Simulation summary

r2SCAN gives ordered Mg$_{0.5}$Cd$_{0.5}$S (Pna2$_1$) a highest phonon frequency of 397 cm-1, a highest longitudinal phonon frequency at gamma of 397 cm-1, a mean phonon frequency of 211 cm-1, a Debye temperature of the mean phonon frequency of 404 K, a widest phonon gap of 22 cm-1 and a zero point energy of 39.2 meV/atom. r2SCAN predicts that Na3La9O3(BO3)8 (P-62m) has a highest phonon frequency of 1386 cm-1, a highest longitudinal phonon frequency at gamma of 1382 cm-1, a mean phonon frequency of 444 cm-1, a Debye temperature of the mean phonon frequency of 852 K, a widest phonon gap of 189 cm-1 and a zero point energy of 82.6 meV/atom. r2SCAN predicts that CsC10 (Im-3) has a highest phonon frequency of 1512 cm-1. r²SCAN+U predicts that Ni$_2$MnTi$_3$(PO$_4$)$_6$ (R3) has a highest phonon frequency of 1278 cm-1, a highest longitudinal phonon frequency at gamma of 1278 cm-1, a mean phonon frequency of 491 cm-1, a Debye temperature of the mean phonon frequency of 941 K, a widest phonon gap of 209 cm-1 and a zero point energy of 91.3 meV/atom. r2SCAN predicts that Sc$_2$WO$_6$ (P321) has a highest phonon frequency of 850 cm-1, a mean phonon frequency of 381 cm-1, a Debye temperature of the mean phonon frequency of 730 K, a widest phonon gap of 41 cm-1, a zero point energy of 70.8 meV/atom and an isochoric specific heat at 298 K of 0.452 J/(g K). r2SCAN predicts that AlCrS$_3$ (Pnma) has a highest phonon frequency of 510 cm-1, a mean phonon frequency of 275 cm-1, a Debye temperature of the mean phonon frequency of 527 K, a widest phonon gap of 60 cm-1, a zero point energy of 51.1 meV/atom and an isochoric specific heat at 298 K of 0.606 J/(g K). r²SCAN+rVV10 predicts that C6H5O2N (P-1) has a highest phonon frequency of 3225 cm-1, a mean phonon frequency of 1082 cm-1, a Debye temperature of the mean phonon frequency of 2075 K, a widest phonon gap of 1113 cm-1, a zero point energy of 201.1 meV/atom and an isochoric specific heat at 298 K of 1.03 J/(g K). r2SCAN gives Ba$_2$Cu$_3$O$_5$ (Cmmm) a highest phonon frequency of 614 cm-1, a highest longitudinal phonon frequency at gamma of 614 cm-1, a mean phonon frequency of 258 cm-1, a Debye temperature of the mean phonon frequency of 495 K, a widest phonon gap of 0 cm-1 and a zero point energy of 48.0 meV/atom. r²SCAN+rVV10 gives TlCl (Cmcm) a highest phonon frequency of 179 cm-1, a highest longitudinal phonon frequency at gamma of 179 cm-1, a mean phonon frequency of 79 cm-1, a Debye temperature of the mean phonon frequency of 151 K, a widest phonon gap of 0 cm-1 and a zero point energy of 14.6 meV/atom. Experimentally, TlCl (Pm-3m) has a zone-centre LO phonon of 158 cm⁻¹ (infrared reflectivity oscillator fit) and a Debye temperature of 141 K (from elastic constants, ultrasonic elastic constants at 150-300 K). r2SCAN predicts that carbon nitride imide (C$_2$HN$_3$) has a highest phonon frequency of 3335 cm-1, a highest longitudinal phonon frequency at gamma of 3335 cm-1, a mean phonon frequency of 1008 cm-1, a Debye temperature of the mean phonon frequency of 1935 K, a widest phonon gap of 1577 cm-1 and a zero point energy of 187.6 meV/atom. r²SCAN+rVV10 predicts that AgOCN (P2$_1$/m) has a highest phonon frequency of 2344 cm-1 and a highest longitudinal phonon frequency at gamma of 2344 cm-1. r²SCAN+rVV10 predicts that ordered W$_{0.25}$Mo$_{0.75}$Te$_{0.5}$S$_{1.5}$ (P$\bar{6}$m2) (remark: may be too low, without LO-TO splitting) has a highest phonon frequency of 457 cm-1. r2SCAN gives TlYbS$_2$ (R$\bar{3}$m) (remark: may be too low, without LO-TO splitting) a highest phonon frequency of 252 cm-1. r²SCAN+U predicts that Sr$_3$FeTiO$_7$ (I4mm) (remark: has imaginary modes; may be too low, without LO-TO splitting) has a highest phonon frequency of 827 cm-1. r2SCAN predicts that AuCrS4 (P2/m, no. 10) (remark: may be too low, without LO-TO splitting) has a highest phonon frequency of 459 cm-1. r²SCAN+rVV10 gives BaLaAgSe$_3$ (Cmcm) a highest phonon frequency of 198 cm-1 and a highest longitudinal phonon frequency at gamma of 198 cm-1. r²SCAN+rVV10 predicts that AgMg$_2$InSe$_4$ (Cm) has a highest phonon frequency of 330 cm-1, a highest longitudinal phonon frequency at gamma of 330 cm-1, a mean phonon frequency of 156 cm-1, a Debye temperature of the mean phonon frequency of 298 K, a widest phonon gap of 23 cm-1 and a zero point energy of 28.9 meV/atom. r2SCAN predicts that SrSi6N8 (Imm2) has a highest phonon frequency of 1177 cm-1, a highest longitudinal phonon frequency at gamma of 1177 cm-1, a mean phonon frequency of 561 cm-1, a Debye temperature of the mean phonon frequency of 1076 K, a widest phonon gap of 31 cm-1 and a zero point energy of 104.4 meV/atom. r²SCAN+rVV10 gives stannite Cu$_2$HgSiTe$_4$ (I$\bar{4}$2m) a highest phonon frequency of 363 cm-1, a highest longitudinal phonon frequency at gamma of 361 cm-1, a mean phonon frequency of 137 cm-1, a Debye temperature of the mean phonon frequency of 262 K, a widest phonon gap of 140 cm-1 and a zero point energy of 25.4 meV/atom. r²SCAN+rVV10 gives NaSbF$_4$ (P2$_1$/c) a highest phonon frequency of 577 cm-1, a highest longitudinal phonon frequency at gamma of 577 cm-1, a mean phonon frequency of 240 cm-1, a Debye temperature of the mean phonon frequency of 460 K, a widest phonon gap of 13 cm-1 and a zero point energy of 44.6 meV/atom. r2SCAN predicts that perovskite KZnF3 (Pm-3m) has a highest phonon frequency of 535 cm-1, a highest longitudinal phonon frequency at gamma of 497 cm-1, a mean phonon frequency of 215 cm-1, a Debye temperature of the mean phonon frequency of 412 K, a widest phonon gap of 27 cm-1 and a zero point energy of 40.0 meV/atom. In experiments on it, the Debye temperature is 437 K (from elastic constants, quoted as experimental). r2SCAN predicts that Ca$_2$Mn$_2$O$_2$SeS (Cm) has a highest phonon frequency of 585 cm-1, a highest longitudinal phonon frequency at gamma of 585 cm-1, a mean phonon frequency of 235 cm-1, a Debye temperature of the mean phonon frequency of 450 K, a widest phonon gap of 36 cm-1 and a zero point energy of 43.7 meV/atom. r²SCAN+U gives Li$_2$NiW$_2$O$_8$ (P$\bar{1}$) a highest phonon frequency of 963 cm-1, a highest longitudinal phonon frequency at gamma of 961 cm-1, a mean phonon frequency of 399 cm-1, a Debye temperature of the mean phonon frequency of 766 K, a widest phonon gap of 15 cm-1 and a zero point energy of 74.2 meV/atom. r2SCAN predicts that CuAuS (Cmcm) has a highest phonon frequency of 400 cm-1, a mean phonon frequency of 173 cm-1, a Debye temperature of the mean phonon frequency of 333 K, a widest phonon gap of 105 cm-1, a zero point energy of 32.3 meV/atom and an isochoric specific heat at 298 K of 0.235 J/(g K).